Calculated properties

Task: estimate the r2SCAN result for N incorporated on the C sublattice (site 1 of 2) in monoclinic HfTa<sub>2</sub>C<sub>3</sub> in C2/m, no. 12 (sublattice concentration 1/15).
Answer: lattice constant a 5.521 Å, lattice constant b 9.576 Å, lattice constant c 3.192 Å, mean distance from the doped site to its 6 nearest neighbours 2.289 Å and change in volume per atom -0.234 %

Task: estimate the PBEsol result for P incorporated on the N sublattice in InN (sublattice concentration 1/18).
Answer: lattice constant a 3.569 Å, lattice constant c 5.782 Å, mean distance from the doped site to its 4 nearest neighbours 2.436 Å and change in volume per atom 2.861 %

Task: estimate the r2SCAN result for monoclinic KLaSiS<sub>4</sub> in P2<sub>1</sub>/m, no. 11.
Answer: lattice constant a 6.611 Å, lattice constant b 6.616 Å and lattice constant c 8.712 Å

Q: What does LDA give for orthorhombic CoNiAlAs in Pmc2<sub>1</sub>, no. 26?
A: The lattice constant a is 3.386 Å, the lattice constant b is 5.699 Å, the lattice constant c is 5.185 Å, the density is 7.287 g/cm³, the mean distance to the nearest neighbour is 2.305 Å and the shortest distance between two atoms is 2.274 Å.

Q: What does PBEsol give for K3ZnH5 in I4/mcm?
A: The lattice constant a is 7.347 Å and the lattice constant c is 10.99 Å.
Experiment gives K3ZnH5 (I4/mcm) a = 7.582, c = 11.167 Å (diffraction).

Q: What does LDA give for P incorporated on the S sublattice (site 1 of 4) in trigonal ordered Cd<sub>0.75</sub>Zn<sub>0.25</sub>S in P3m1, no. 156 (doped with 6.25% phosphorus, biaxially strained by -2.4% in the ordered crystal's own (0001) plane)?
A: The lattice constant a is 3.874 Å, the lattice constant c is 13.54 Å, the mean distance from the doped site to its 4 nearest neighbours is 2.401 Å and the change in volume per atom is 0.359 %.

Q: What does r2SCAN give for Ba substituting for La (site 2 of 2) in cubic La2O3 in Ia-3 (1 in 16)?
A: The lattice constant a is 11.42 Å, the mean distance from the doped site to its 6 nearest neighbours is 2.662 Å and the change in volume per atom is 1.157 %.

Q: What does LDA give for Sb substituting for Mo (site 2 of 2) in MoN in P63/mmc (1 in 16)?
A: The lattice constant a is 2.835 Å, the lattice constant c is 11.43 Å, the mean distance from the doped site to its 6 nearest neighbours is 2.360 Å and the change in volume per atom is 2.650 %.

Task: estimate the PBE result for La substituting for Sr in SrGe2 in P-3m1 (1 in 9).
Answer: lattice constant a 4.199 Å, lattice constant c 5.055 Å, mean distance from the doped site to its 6 nearest neighbours 3.160 Å and change in volume per atom -0.982 %

Task: estimate the r2SCAN result for Pb substituting for Ti (next to 2 C and 4 N) in Ti2CN in Pmmn (12.5% Pb).
Answer: lattice constant a 3.092 Å, lattice constant b 4.359 Å, lattice constant c 6.269 Å, mean distance from the doped site to its 6 nearest neighbours 2.308 Å and change in volume per atom 7.862 %

Q: What does PBE give for orthorhombic Ni<sub>2</sub>InBi in Pmn2<sub>1</sub>, no. 31?
A: The lattice constant a is 4.073 Å, the lattice constant b is 6.552 Å, the lattice constant c is 5.354 Å, the density is 10.26 g/cm³, the mean distance to the nearest neighbour is 2.635 Å and the shortest distance between two atoms is 2.562 Å.

Q: What does r2SCAN give for Nb substituting for Zr (site 2 of 2) in Zr3SiO8 in Cmmm (1 in 6)?
A: The lattice constant a is 6.603 Å, the lattice constant b is 6.611 Å, the lattice constant c is 6.261 Å, the mean distance from the doped site to its 6 nearest neighbours is 2.079 Å and the change in volume per atom is -0.896 %.